Calculated properties

barium hexaboride in Pm-3m; MACE-MPA-0 (machine-learned potential); volume: 11.0 Å³ per atom [experiment: volume 11.11 Å³/atom (diffraction)]
AlBiSc2O6 in P-6m2, at 16 GPa; PBE; hole mass (harmonic mean over directions): 0.969 m_e
β-hafnium molybdate, +2% biaxial strain in the (001) plane; PBEsol; lattice constant a: 11.71 Å; lattice constant b: 7.926 Å; lattice constant c: 7.404 Å; density: 5.774 g/cm³; mean distance to the nearest neighbour: 1.831 Å; shortest distance from O to its first shell of neighbours: 1.689 Å [experiment: HfMo2O8 (C2/c): a = 11.414, b = 7.91, c = 7.439 Å (powder X-ray diffraction, on the paper's own axes)]
AlGa3N4 in P-43m, +1% biaxial strain in the (110) plane; LDA; density: 5.490 g/cm³; mean distance to the nearest neighbour: 1.909 Å; shortest distance from Ga to its first shell of neighbours: 1.937 Å; longest distance from Ga to its first shell of neighbours: 1.946 Å; strain normal to the (110) plane: -0.541 %
GeBi2Se2Te2, sheet; PBE+rVV10L (remark: doubtful); electron affinity: 5.01 eV
AlSc2N3 in P-3m1, -0.8% uniaxial strain along [0001]; PBE; volume: 10.4 Å³ per atom
Ga4Co5Mn4Ho in I4/mcm; PBE; formation energy: -0.15 eV per atom
BaLi4Se2I2 in P4/mmm; PBE+D3; hole mass (harmonic mean over directions): 0.711 m_e; shear modulus (Hill average): 10.01 GPa; Young's modulus (Hill average): 26.30 GPa; elastic constant C11: 43.74 GPa; elastic constant C12: 22.04 GPa
GaInSe2 in P63mc; PBE+D3(BJ); lattice constant a: 3.893 Å; lattice constant c: 16.41 Å; density: 5.282 g/cm³; mean distance to the nearest neighbour: 2.571 Å
Ni3Y2PCl in R3m, -2% uniaxial strain along [0001]; MACE-MPA-0 (machine-learned potential) (remark: doubtful: it relaxed to a cell whose proportions differ from the given one's by over 8%); volume: 17.7 Å³ per atom
L12 FePd3; PET-OMat-S (machine-learned potential); volume: 14.7 Å³ per atom
Cu3Sr2O4Cl2 in I4/mmm, on the lattice of Sr2Cu3O4Br2; PBEsol; spin polarisation near the Fermi level: 9.35 %
Mg3Zn3Al4N8 in C2; mBJ; computed smallest direct gap: 3.282 eV
Li4Nb3Ti in Im-3m, -3% biaxial strain in the (111) plane; r2SCAN; volume: 14.8 Å³ per atom
NbZrO4 in P21/m; PBEsol (remark: doubtful); density of states within about 0.4 eV of the Fermi level: 0.544 states/eV per atom
B2 RuAl in Pm-3m; revPBE; volume: 13.7 Å³ per atom [experiment: volume 13.39 Å³/atom (diffraction)]
Al3Cu in P63/mmc; PBEsol; density: 4.058 g/cm³; mean distance to the nearest neighbour: 2.728 Å; lattice constant a: 5.508 Å; lattice constant c: 4.501 Å; mean distance from the Al site to its 12 nearest neighbours: 2.756 Å
Ge2InGaS5 in P3m1; r2SCAN (remark: doubtful: it includes the strain energy of another functional's geometry); formation energy: -0.43 eV per atom
In4NPAs2 in I-4; PBE+D4; formation energy: -0.09 eV per atom
V2SrP4O14 in P-1, +0.75% uniaxial strain along [010]; PBEsol; volume: 12.2 Å³ per atom
matlockite-type BaFI, -1.5% uniaxial strain along [110]; r2SCAN; lowest optical phonon at the zone centre (negative if imaginary): 63.70 cm⁻¹; mean electronic relative permittivity: 3.467; long-wavelength refractive index (mean over directions): 1.862
Mg2Zn3O5 in Imm2, -0.5% biaxial strain in the (001) plane; r²SCAN+D3(BJ); computed band gap: 1.93 eV [experiment: Zn0.6Mg0.4O (alloy, wurtzite, P63mc): optical gap 4.35 eV (film, 298 K, direct-gap plot, excitonic edge, barrier layer, optical transmittance)]
C2SiN4 in Pm; PW91; computed band gap: 2.56 eV
Hf4CN3 in Cmmm, +1.5% uniaxial strain along [010]; PBEsol; lattice constant a: 6.385 Å; lattice constant b: 9.174 Å; lattice constant c: 3.187 Å; density: 13.66 g/cm³; mean distance to the nearest neighbour: 2.253 Å; shortest distance from N to its first shell of neighbours: 2.256 Å
CoPSe3 in R-3, at 8 GPa; r²SCAN+rVV10; computed band gap: 0.00 eV
NbTa3C4 in C2/m, +3% biaxial strain in the (001) plane; WC; density of states within about 0.2 eV of the Fermi level: 0.356 states/eV per atom
Bi2Mg4Se in P4/mmm; LDA; density of states within about 0.2 eV of the Fermi level: 0.373 states/eV per atom
Ir2Ag3LiO6 in C2/m; PBE; density of states within about 0.4 eV of the Fermi level: 0.482 states/eV per atom; spin polarisation near the Fermi level: -40.86 %; largest spin moment on one atom: 0.616 μB
rock-salt titanium mononitride; rSCAN; formation energy: -2.00 eV per atom [experiment: formation enthalpy -80.5 kcal/mol (face-centred cubic)]
SnSi3O8 in C2; LAK (remark: doubtful); hole mass (harmonic mean over directions): 4.211 m_e
AsFeO3 in R3m, +4.5% shear strain between [1-100] and [0001]; CHGNet 0.3.0 (machine-learned potential); energy relative to the unstrained cell: 0.928 meV/atom; shear stress: 0.567 GPa
In6TeS2Se3, sheet, +1.2% biaxial strain in its plane; HSE06@PBE (remark: doubtful); electron affinity: 4.35 eV